First-principles data

Al$_3$P$_2$As (space group Imm2), -0.75% uniaxial strain along [001] by GGA-PBEsol => lowest zone-center optical phonon frequency (negative if imaginary) 106.0 cm⁻¹, average ε$_∞$ 8.716
LiBiZr$_2$O$_6$ (space group C2/m) by HSE06@PBE => calculated direct gap E$_g$,dir 4.133 eV
SiO$_2$ (space group I4$_1$/amd) by non-SCC DFTB (tight binding) => volume per atom 8.2 A^3/atom [observed: SiO2 (P3221): volume 12.57 Å³/atom (diffraction)]
Ti$_2$CN (space group R$\bar{3}$m), +1% biaxial strain in the (0001) plane by GFN1-xTB (tight binding) => volume per atom 9.6 A^3/atom
W$_5$Mo$_2$N$_7$ (space group P$\bar{6}$m2), at 6 GPa by GGA-PBEsol => volume per atom 9.9 A^3/atom
Pb$_4$S$_2$SeTe (space group Pm), +0.75% biaxial strain in the (100) plane by GGA-PBE => calculated band gap 0.34 eV
Sc2TaBiN4 (space group P-6m2), -1.5% uniaxial strain along [1-100] by PET-OMAD-S (machine-learned potential) => energy difference ΔE with respect to the unstrained lattice 2.461 meV atom⁻¹, uniaxial stress (tension positive) -4.622 GPa
β1-PdZn, +1.6% uniaxial strain along [001] by GGA-PBEsol => volume per atom 13.8 A^3/atom [observed: unstrained PdZn (P4/mmm): volume 14.06 Å³/atom (diffraction)]
Rb$_5$AgSe$_3$ (space group P$\bar{6}$2m) by PET-MAD-S 1.6 (machine-learned potential) (remark: without LO-TO splitting) => ω$_{max}$(Γ) 158 cm⁻¹
GaVS$_2$Se$_2$ (space group Pm) by PET-OMat-S (machine-learned potential) (remark: doubtful: it includes the strain energy of another functional's geometry) => E$_f$ -0.48 eV/atom
ZrTaCN (space group R3m), +1.5% biaxial strain in the (0001) plane by GGA-PBE => volume per atom 12.0 A^3/atom
VTi$_2$MoSi$_8$ (space group P4/mmm) by r²SCAN (remark: doubtful: it includes the strain energy of another functional's geometry) => E$_f$ -0.37 eV/atom
Ga2AlN3 (space group P3m1), +3% biaxial strain in the (0001) plane by GGA-PBE => calculated band gap 1.93 eV [observed: Ga2AlN3 (alloy, P63mc): band gap 4.09 eV (film, photoluminescence peak)]
Ge$_2$Si (space group C2/m) by GGA-PBE => shortest bond length from Si to its first coordination sphere 2.367 Å, longest Si bond length in the first coordination shell 2.439 Å
InSbSeTe$_2$, ultrathin sheet by GGA-PBE => mean NN distance 2.949 Å, thickness excluding van der Waals radii 6.828 Å, lattice constant a 4.225 Å, mean distance d$_{avg}$ of the 6 nearest atoms from the In site 2.948 Å
La4BiSb (space group Fmm2) by GGA-PBEsol => calculated band gap 0.00 eV
Cs$_2$Sn$_2$Cl$_3$Br$_3$ (space group Pmm2), +1.2% biaxial strain in the (001) plane by r²SCAN => volume per atom 38.2 A^3/atom
β-Si$_3$N$_4$, at 4 GPa, started as P63/m by rSCAN (remark: doubtful: it includes the strain energy of another functional's geometry) => ΔH relative to I$\bar{4}$3d -79.16 meV atom⁻¹
Ga$_6$P$_4$SbAs (space group Pm), -1.2% biaxial strain in the (001) plane by LDA => calculated direct gap E$_g$,dir 0.433 eV
BeSeO$_4$ (space group I$\bar{4}$), on the lattice of BeSO4 by MACE-MPA-0 (machine-learned potential) => lowest zone-center optical phonon frequency (negative if imaginary) 197.4 cm⁻¹
SnGeSSe (space group Pm) by PBE0@PBE => calculated band gap 1.51 eV
Al2AsSb (space group P-4m2), +2% uniaxial strain along [110], other dimensions held by GGA-PBEsol => calculated band gap 0.58 eV
Ge$_2$ZrTiO$_6$ (space group Fm$\bar{3}$m) by BLYP (remark: doubtful) => orientationally averaged effective hole mass (harmonic average) 1.671 m₀
ordered ZrAs$_{1.25}$P$_{0.75}$ (space group Pm) by LDA => near-Fermi-level density of states (DOS, window half-width ≈ 0.4 eV) 0.187 states/eV per atom